First-principles data

When PtNiGe [P63/mmc] is calculated with GGA-PBE, the cell volume per atom is 14 Å^3/atom.
We ran CHGNet 0.3.0 (machine-learned potential) on tetragonal Cr1 Hf1 N3 Ti1 [I4mm] and found that its cell volume per atom is 10 Å^3/atom.
We ran SevenNet-0 (machine-learned potential) on SrGeTeO6 [P312] and found that its cell volume per atom is 14 Å^3/atom. In experiments on it, the volume is 13.34 Å³/atom (diffraction).
We ran PET-OMat-S (machine-learned potential) on monoclinic ordered CsAl0.5Ga0.5S2 [C2] and found that its cell volume per atom is 33 Å^3/atom.